Simulation summary

| Compound | Space group | Case | experiment | Method | Remark | Result |
|---|---|---|---|---|---|---|
| ScTaO4 | Cmmm | +1% uniaxial strain along [010] | - | rSCAN | - | strain energy 0.897 meV atom⁻¹; axial stress under uniaxial loading (tensile positive) 2.870 GPa |
| Nb2CuCS2 | P3m1 | - | - | HSE06 hybrid DFT | - | average DOS within approximately ±0.2 eV of the Fermi level 0.196 states/eV per atom; modulus of rigidity (Hill average) 79.38 GPa; aggregate Young's modulus Y (VRH) 204.6 GPa; elastic stiffness coefficient c11 280.4 GPa; elastic stiffness coefficient c12 85.10 GPa; elastic stiffness coefficient c13 107.0 GPa |
| AlCa2NS2 | #36 | - | - | r2SCAN meta-GGA | doubtful | average electron effective mass 0.62 mₑ |
| lanthanum oxide (La2O3) | #62 | (100)-plane biaxial strain: +1% | unstrained La2O3 (hexagonal, P-3m1): band gap 5.8 eV | HSE06 hybrid DFT | - | calculated electronic band gap 3.92 eV |
| intermetallic IrRh7 | #225 | - | - | HSE12 | - | lowest zone-center optical phonon frequency (negative if imaginary) 127.9 1/cm |
| BaSrHf2O6 | P4/mmm | - | - | r2SCAN meta-GGA | doubtful | hole effective mass (harmonic mean over directions) 1.258 mₑ |
| Ag2BiScSe4 | Amm2 | - | - | HSE06 hybrid DFT | - | calculated electronic band gap 1.40 eV |
| Mg6SSeTe4 | #156 | +1.12% shear deformation between [0001] and [11-20] | - | mBEEF | - | hole effective mass (harmonic mean over directions) 0.659 mₑ |
| CSe2 | Cmce | at 1.5 GPa | - | DD-r2SCANH | - | calculated direct band gap 2.896 eV |
| titanium (Ti) | #223 | - | Ti (P63/mmc): volume 17.64 Å³/atom (diffraction) | EAM (force field) | - | volume per atom 18.2 A^3/atom |
| PtPd5 | P-62m | - | - | MACE-MPA-0 (machine-learned potential) | - | volume per atom 15.6 A^3/atom |
| lanthanum manganese cobalt arsenide (La2MnCo3As4) | #115 | - | - | SevenNet-0 (machine-learned potential) | without LO-TO splitting | highest-frequency Γ mode without LO–TO splitting 214 1/cm |
| silver palladium oxide (Ag2PdO2) | #71 | (010)-plane biaxial strain: -2% | - | DFT-LDA | without LO-TO splitting | highest-frequency Γ mode without LO–TO splitting 518 1/cm |
| lead aluminum niobium oxide (Pb2AlNbO6) | #225 | - | - | optB88-vdW | without LO-TO splitting | highest-frequency Γ mode without LO–TO splitting 786 1/cm |
| lanthanum tantalate (LaTaO4) | #61 | (001)-plane biaxial strain: -1.2% | - | r2SCAN meta-GGA | - | average electron effective mass 0.53 mₑ |
| intermetallic Mg4TaAg5 | #123 | - | - | DFT (PBEsol) | - | average DOS within approximately ±0.2 eV of the Fermi level 0.423 states/eV per atom |
| intermetallic Fe3PdNi12 | #123 | - | - | HISS | doubtful: the cell isn't fully relaxed | magnetization M 1.28 μ_B/atom |
| intermetallic Fe4CoNi15 | #123 | under 12 GPa pressure | - | HSE06 hybrid DFT | - | magnetization M 1.39 μ_B/atom |
| Co3Pd4Ni | Pmm2 | -0.5% uniaxial strain along [010] | - | r2SCAN meta-GGA | - | average DOS within approximately ±0.2 eV of the Fermi level 0.866 states/eV per atom; spin polarization near the Fermi level -71.54 %; maximum local spin moment 2.166 μB |
| tin hafnium oxide (Sn3HfO8) | #21 | - | - | vdW-DF2 | - | average electron effective mass 0.26 mₑ |
| scandium sulfide (Sc3S4) | #12 | (010)-plane biaxial strain: -0.75% | - | AM05 | - | average DOS within approximately ±0.2 eV of the Fermi level 0.298 states/eV per atom |
| intermetallic MnIr5 | #65 | - | - | PET-OMat-S (machine-learned potential) | without LO-TO splitting | highest-frequency Γ mode without LO–TO splitting 223 1/cm |
| stannite copper zinc germanium sulfide | #121 | - | - | PBEsol+D3(BJ) | - | volume per atom 17.8 A^3/atom |
| intermetallic TaCoRu | #194 | - | - | DFT (PBEsol) | - | bulk elastic modulus 283 GPa |
| cadmium mercury zinc sulfide (Cd2HgZnS4) | #6 | (001)-plane biaxial strain: -1.5% | - | Stillinger-Weber (force field) | - | strain energy 4.155 meV atom⁻¹; average in-plane stress (σ_xx + σ_yy)/2 (tensile > 0) -1.880 GPa |
| zinc-blende mercury telluride | - | (110)-plane biaxial strain: -1% | unstrained HgTe (F-43m): volume 34.01 Å³/atom (diffraction) | DFT (PBEsol) | - | volume per atom 34.2 A^3/atom |
| montroydite (HgO) | Pnma | +1.5% uniaxial strain along [100] | - | PBEsol+D3(BJ) | doubtful: it relaxed to a cell whose proportions differ from the given one's by over 8%; without LO-TO splitting | highest-frequency Γ mode without LO–TO splitting 458 1/cm |
| Ge5SSe3Te | #160 | R3m chemical order, 21% hetero-pairs | - | DFT (PBEsol) | - | calculated electronic band gap 0.19 eV |
| KZn4As3 | P4/mmm | - | - | r2SCAN meta-GGA | - | average electron effective mass 0.22 mₑ |
| indium gallium aluminum telluride (InGaAlTe3) | #8 | (001)-plane biaxial strain: +2.4% | - | PET-MAD-S 1.6+D3(BJ) (machine-learned potential) | - | strain energy 6.273 meV atom⁻¹; average in-plane stress (σ_xx + σ_yy)/2 (tensile > 0) 1.179 GPa |
| potassium lanthanum titanium oxide (KLaTi2O6) | #38 | - | - | DFT (PBEsol) | doubtful | hole effective mass (harmonic mean over directions) 1.367 mₑ |
| CoPtAgCu | Pmm2 | on the lattice of CoNiAgCu | - | SevenNet-0 (machine-learned potential) | - | bulk elastic modulus 299 GPa |